| Formula | Symmetry | Theory | Calculated direct gap Eg,dir [eV] | observed |
|---|---|---|---|---|
| Mo2SeTe3 | P-6m2 | PBE0@PBE | 1.653 | - |
| Ga3InN4 | P-43m | RPBE | 1.118 | Ga3InN4 (alloy, P63mc): band gap 2.55 eV (film, 105 nm, 295 K, optical transmission) |